{"formula": "gamma′-Fe4N", "sg": "Pm-3m", "xc": "DFT-PBEsol", "average volume per atom [Å^3/atom]": 10.0, "measured": "Fe4N (P-43m): volume = 10.89 Å³/atom (diffraction)"}
{"formula": "potassium tetraborate (K₂B₄O₇)", "sg": "P1̄", "xc": "DFT-PBE", "average volume per atom [Å^3/atom]": 12.5, "measured": "volume = 11.92 Å³/atom (diffraction)"}
{"formula": "CdI2-type vanadium(II) chloride", "sg": "P3̄m1", "xc": "vdW-DF-cx", "average volume per atom [Å^3/atom]": 20.4}
{"formula": "titanium tetrabromide (TiBr₄)", "sg": "Pa3̄", "xc": "optB86b-vdW", "average volume per atom [Å^3/atom]": 34.2, "measured": "volume = 35.67 Å³/atom (diffraction)"}
{"formula": "bismuth oxyiodate (BiO(IO₃))", "sg": "Pca2₁", "xc": "AM05", "average volume per atom [Å^3/atom]": 14.9, "measured": "volume = 14.96 Å³/atom (296 K, diffraction)"}
{"formula": "Fe2Ge3", "sg": "P-4c2", "xc": "AM05", "average volume per atom [Å^3/atom]": 13.1}
{"formula": "CeAl2", "sg": "Fd-3m", "xc": "AM05", "average volume per atom [Å^3/atom]": 20.3, "measured": "volume = 21.74 Å³/atom (diffraction)"}
{"formula": "cubic boron arsenide", "sg": "F4̄3m", "xc": "SCAN", "average volume per atom [Å^3/atom]": 13.6, "measured": "volume = 13.63 Å³/atom (diffraction)"}
{"formula": "filled skutterudite LaRu₄Sb₁₂", "xc": "r2SCAN, at 300 K with vibrations", "average volume per atom [Å^3/atom]": 24.2}
{"formula": "NiSO4·H2O", "sg": "C2/c", "xc": "rVV10", "average volume per atom [Å^3/atom]": 9.7, "measured": "volume = 9.52 Å³/atom (273 K, diffraction)"}
{"formula": "CsHoZnTe₃", "sg": "Cmcm", "xc": "r2SCAN0", "average volume per atom [Å^3/atom]": 36.4, "measured": "volume = 35.31 Å³/atom (153 K, diffraction)"}
{"formula": "lanthanum vanadate (LaVO₄)", "sg": "P2₁/c", "xc": "LAK", "average volume per atom [Å^3/atom]": 14.3, "measured": "volume = 13.90 Å³/atom (293 K, diffraction)"}
{"formula": "GdRh", "sg": "Pm3̄m", "xc": "DFT-PBEsol", "average volume per atom [Å^3/atom]": 19.8, "measured": "volume = 20.27 Å³/atom (diffraction)"}
{"formula": "Re₃B", "sg": "Cmcm", "xc": "MS2", "average volume per atom [Å^3/atom]": 12.2, "measured": "volume = 12.21 Å³/atom (diffraction)"}
{"formula": "Fe3C-type Pd₃Si", "xc": "PET-MAD (a learned potential that was trained on r2SCAN), at its own relaxed structure and not DFT's", "average volume per atom [Å^3/atom]": 14.6}
{"formula": "LaVI5O16", "sg": "P21/c", "xc": "r2SCAN+D3", "average volume per atom [Å^3/atom]": 15.2, "measured": "volume = 15.52 Å³/atom (293 K, diffraction)"}
{"formula": "hcp Dy", "sg": "P63/mmc", "xc": "optB88-vdW", "average volume per atom [Å^3/atom]": 30.8, "measured": "volume = 31.53 Å³/atom (49 K, diffraction)"}
{"formula": "Tl3AsS4", "sg": "Pnma", "xc": "B3LYP", "remark": "it relaxed far from the starting structure", "average volume per atom [Å^3/atom]": 33.9, "measured": "volume = 27.39 Å³/atom (diffraction)"}
{"formula": "1T-platinum disulfide", "xc": "DFT-PBE", "remark": "it relaxed far from the starting structure", "average volume per atom [Å^3/atom]": 24.0, "measured": "volume = 18.26 Å³/atom (diffraction)"}
{"formula": "EuIn₂As₂", "sg": "P6₃/mmc", "xc": "LAK", "average volume per atom [Å^3/atom]": 29.4, "measured": "volume = 27.42 Å³/atom (90 K, diffraction)"}
{"formula": "green phase BaHo₂CuO₅", "xc": "r2SCAN+U", "average volume per atom [Å^3/atom]": 13.5, "measured": "volume = 13.67 Å³/atom (diffraction)"}
{"formula": "lacunar spinel AlV₄S₈", "sg": "F4̄3m", "xc": "B3LYP", "average volume per atom [Å^3/atom]": 19.4}
{"formula": "cubic perovskite rubidium cobalt fluoride", "xc": "DFT-HSE06", "average volume per atom [Å^3/atom]": 14.2}
{"formula": "zinc arsenide (Zn₃As₂)", "sg": "P4₂/nmc", "xc": "LAK", "average volume per atom [Å^3/atom]": 21.4, "measured": "volume = 20.33 Å³/atom (diffraction)"}
{"formula": "Ba₂Cu₃O₄Cl₂", "sg": "I4/mmm", "xc": "rev-vdW-DF2", "average volume per atom [Å^3/atom]": 19.3, "measured": "volume = 19.10 Å³/atom (diffraction)"}
{"formula": "Ba₂ZnV₂O₈", "sg": "P2₁/c", "xc": "r2SCAN+D3", "average volume per atom [Å^3/atom]": 15.0, "measured": "volume = 15.12 Å³/atom (diffraction)"}
{"formula": "Na₃Si₁₇", "sg": "Fd3̄m", "xc": "DFT-r2SCAN", "average volume per atom [Å^3/atom]": 19.9}
{"formula": "RhGa₃", "sg": "P4₂/mnm", "xc": "vdW-DF2", "average volume per atom [Å^3/atom]": 20.5, "measured": "RhGa3 (Cmc21): volume = 15.56 Å³/atom (diffraction)"}
{"formula": "lead fluorobromide (PbBrF)", "sg": "P4/nmm", "xc": "RPBE", "remark": "it relaxed far from the starting structure", "average volume per atom [Å^3/atom]": 30.1, "measured": "volume = 22.10 Å³/atom (diffraction)"}
{"formula": "body-centered cubic silver phosphate", "xc": "rVV10", "average volume per atom [Å^3/atom]": 14.1, "measured": "volume = 13.68 Å³/atom (diffraction)"}
{"formula": "calomel (mercurous chloride)", "xc": "r2SCAN0", "average volume per atom [Å^3/atom]": 28.4, "measured": "volume = 27.35 Å³/atom (diffraction)"}
{"formula": "tantalum tetrachloride (TaCl₄)", "sg": "C2/m", "xc": "DFT-PBEsol", "average volume per atom [Å^3/atom]": 26.8, "measured": "volume = 24.57 Å³/atom (diffraction)"}